Calculated properties

Compound & Symmetry & System & Functional & Remark & Result & experimental value \\
\hline
BaAs & #187 & - & HSE06 & - & calculated smallest direct gap 1.479 eV & - \\
B19 TiPd & Pmma & - & PET-MAD-S 1.6 (machine-learned potential) & without LO-TO splitting & highest zone-center phonon 245 cm-1 & - \\
Cu & - & - & GFN1-xTB (tight binding) & - & volume 14.0 Å³/atom & volume 11.81 Å³/atom (diffraction) \\
Hg5SeTe4 & #119 & - & Stillinger-Weber (force field) & without LO-TO splitting & highest zone-center phonon 201 cm-1 & - \\
MgZnSeS & #1 & biaxial ε∥ = -2.4%, (001) plane & r2SCAN & - & calculated band gap 2.42 eV & - \\
V6IrAu & Pm-3 & - & LDA & - & formation energy -0.29 eV/atom & - \\
Rh3NiGa2 & P-3m1 & +2.25% shear strain between [0001] and [11-20] & rMS-RPBEl & - & calculated band gap 0.00 eV & - \\
AuPd & #51 & using the AuAg cell parameters & r2SCAN & - & density of states within about 0.4 eV of the Fermi level 0.805 states/eV per atom; Drude plasma energy (mean over directions) 5.264 eV; resistivity times mean free path, ρλ (mean over directions) 11.84 10⁻¹⁶ Ω m² & - \\